DFT results

rhombohedral C3Ta3W [R3m, rhombohedral], (11-20)-oriented surface, 6.1 Å film | r²SCAN | density of states within about 0.2 eV of the Fermi level: 0.616 states/eV per atom
tetragonal AlAuTa2 [I4/mmm, tetragonal], (100)-oriented surface, 5.8 Å film | HSE06 (remark: doubtful: it includes the strain energy of another functional's geometry) | surface energy: 2.48 J/m2
cubic HfO7V2 [Pa-3, cubic], Zr on the vanadium site, 1 in 8 | r²SCAN | net spin moment of the cell: 1 μB | largest spin moment on one atom: 0.127 μB
Ni6SnSe2 [Cm], Ga substituting for Sn, 1 in 4 | r²SCAN | lattice constant a: 5.149 Å | lattice constant b: 5.149 Å | lattice constant c: 9.625 Å | mean distance from the doped site to its 12 nearest neighbours: 2.539 Å | change in volume per atom: -1.403 %
monoclinic CuIrS2 [C2/m, monoclinic], (100)-oriented surface, 17.5 Å film | r²SCAN | surface energy: 0.92 J/m2
tetragonal AuPtW [P4/nmm, tetragonal], (100)-oriented surface, 9.7 Å film | optB88-vdW | work function: 5.05 eV
tetragonal S4Sc3 [I4/mmm, tetragonal], neutral missing Sc atom (site 2 of 2), 35-atom cell | r²SCAN | density of states within about 0.4 eV of the Fermi level: 0.176 states/eV per atom
scheelite-type GeO4Zr | HSE06 | volume: 10.4 Å³/atom [experiment: volume = 10.41 Å³/atom (diffraction)]
MgMnBi2S4Cl2 [C2/m] | PET-OMat-S (machine-learned potential) (remark: not the ground state) | lowest optical phonon at the zone centre (negative if imaginary): 34.42 cm⁻¹
trigonal Bi2Hf6V [P31m, trigonal], P on the Bi site, 1 in 6 | GGA-PBEsol | substitution energy: -1.74 eV
ZrNbSe2Te2 [C2/m] | r2SCAN+D3(BJ) | lattice constant a: 6.461 Å | lattice constant b: 3.731 Å | lattice constant c: 12.98 Å | density: 6.337 g/cm³ | mean distance to the nearest neighbour: 2.742 Å | mean distance from Nb to its 6 nearest neighbours: 2.805 Å
wurtzite-derived MoN4Zn3, Si on the N site (site 2 of 3), 1 in 16 | r²SCAN | net spin moment of the cell: 1 μB | largest spin moment on one atom: 0.231 μB
monoclinic Pd8PtSr3 [C2/m, monoclinic], Ag on the Pd site (7-fold site), 1 in 24 | GGA-PBEsol | density of states within about 0.4 eV of the Fermi level: 0.619 states/eV per atom
monoclinic As3GaIn3N [Cm, monoclinic], (010)-oriented surface, 4.0 Å film | GGA-PBEsol | calculated smallest direct gap: 1.808 eV
hexagonal InLaRu [P-62m, hexagonal], (10-10)-oriented surface, 6.4 Å film | r2SCAN+SOC | work function: 2.76 eV
tetragonal FeRh4 [I4/mmm, tetragonal], Os on the Fe site, 1 in 5 | r²SCAN (remark: not the ground state) | density of states within about 0.4 eV of the Fermi level: 1.165 states/eV per atom | spin polarisation near the Fermi level: 0.40 % | net spin moment of the cell: 13.5 μB | largest spin moment on one atom: 3.215 μB